Simulation summary

With DFT (r2SCAN), we obtain for Ag4AuSn (Amm2) (remark: metallic, and in good metals electrons carry most of the heat) a Pugh's ductility index (B/G) of 4.34, a vl of 3.34 km s⁻¹, a transverse sound velocity of 1.40 km s⁻¹, an average elastic wave velocity vm of 1.59 km s⁻¹, a Debye temperature of 179 K and an amorphous limit of the lattice thermal conductivity of 0.49 W/m·K.
Calculations on AgSc6Zn5 (Cmmm) with DFT (r2SCAN) (remark: metallic, and in good metals electrons carry most of the heat) yield a Pugh's ductility index (B/G) of 1.78, a vl of 5.29 km s⁻¹, a transverse sound velocity of 3.00 km s⁻¹, an average elastic wave velocity vm of 3.33 km s⁻¹, a Debye temperature of 374 K and an amorphous limit of the lattice thermal conductivity of 0.89 W/m·K.
Calculations on CaCl2·6H2O (P321) with r²SCAN+rVV10 yield a Pugh's ductility index (B/G) of 2.19, a vl of 5.00 km s⁻¹, a transverse sound velocity of 2.67 km s⁻¹, an average elastic wave velocity vm of 2.98 km s⁻¹, a Debye temperature of 417 K and an amorphous limit of the lattice thermal conductivity of 1.3 W/m·K.
With DFT (r2SCAN), we obtain for Al2Ga3La3O14Sn (P321) a Pugh's ductility index (B/G) of 2.76, a vl of 6.06 km s⁻¹, a transverse sound velocity of 2.99 km s⁻¹, an average elastic wave velocity vm of 3.36 km s⁻¹, a Debye temperature of 424 K and an amorphous limit of the lattice thermal conductivity of 1.2 W/m·K.
Calculations on Ba5Sb3 (P63/mcm) with r²SCAN+rVV10 yield a Pugh's ductility index (B/G) of 1.96, a vl of 3.06 km s⁻¹, a transverse sound velocity of 1.69 km s⁻¹, an average elastic wave velocity vm of 1.88 km s⁻¹, a Debye temperature of 160 K and an amorphous limit of the lattice thermal conductivity of 0.29 W/m·K.
Calculations on GeMg2Rh2 (P4/mbm) with DFT (r2SCAN) (remark: metallic, and in good metals electrons carry most of the heat) yield a Pugh's ductility index (B/G) of 2.60, a vl of 5.27 km s⁻¹, a transverse sound velocity of 2.66 km s⁻¹, an average elastic wave velocity vm of 2.98 km s⁻¹, a Debye temperature of 349 K and an amorphous limit of the lattice thermal conductivity of 0.91 W/m·K.
Calculations on Co7Cr (P-6m2) with DFT (r2SCAN) (remark: metallic, and in good metals electrons carry most of the heat) yield a Pugh's ductility index (B/G) of 1.95, a vl of 6.14 km s⁻¹, a transverse sound velocity of 3.39 km s⁻¹, an average elastic wave velocity vm of 3.78 km s⁻¹, a Debye temperature of 508 K and an amorphous limit of the lattice thermal conductivity of 1.5 W/m·K.
With DFT (r2SCAN), we obtain for AlLa5O13Si2 (Pm) a Pugh's ductility index (B/G) of 2.31, a vl of 6.09 km s⁻¹, a transverse sound velocity of 3.19 km s⁻¹, an average elastic wave velocity vm of 3.57 km s⁻¹, a Debye temperature of 439 K and an amorphous limit of the lattice thermal conductivity of 1.2 W/m·K.
Calculations on AuInPd4 (C2/m) with DFT (r2SCAN) (remark: metallic, and in good metals electrons carry most of the heat) yield a Pugh's ductility index (B/G) of 3.70, a vl of 4.19 km s⁻¹, a transverse sound velocity of 1.87 km s⁻¹, an average elastic wave velocity vm of 2.10 km s⁻¹, a Debye temperature of 249 K and an amorphous limit of the lattice thermal conductivity of 0.69 W/m·K.
Calculations on C16H20CuN14 (P-1) with r²SCAN+rVV10 yield a Pugh's ductility index (B/G) of 2.69, a vl of 4.14 km s⁻¹, a transverse sound velocity of 2.06 km s⁻¹, an average elastic wave velocity vm of 2.32 km s⁻¹, a Debye temperature of 335 K and an amorphous limit of the lattice thermal conductivity of 1.1 W/m·K.
With DFT (r2SCAN), we obtain for Ag2AuGa (P4/mmm) (remark: metallic, and in good metals electrons carry most of the heat) a Pugh's ductility index (B/G) of 5.95, a vl of 3.34 km s⁻¹, a transverse sound velocity of 1.24 km s⁻¹, an average elastic wave velocity vm of 1.41 km s⁻¹, a Debye temperature of 163 K and an amorphous limit of the lattice thermal conductivity of 0.49 W/m·K.
Calculations on niobium disulfide (Cmcm) with r²SCAN+rVV10 yield a Pugh's ductility index (B/G) of 1.60, a vl of 4.61 km s⁻¹, a transverse sound velocity of 2.69 km s⁻¹, an average elastic wave velocity vm of 2.99 km s⁻¹, a Debye temperature of 330 K and an amorphous limit of the lattice thermal conductivity of 0.77 W/m·K. When NbS2 (2H, P63/mmc) is measured, the Debye temperature is 259 K (calorimetric, heat capacity).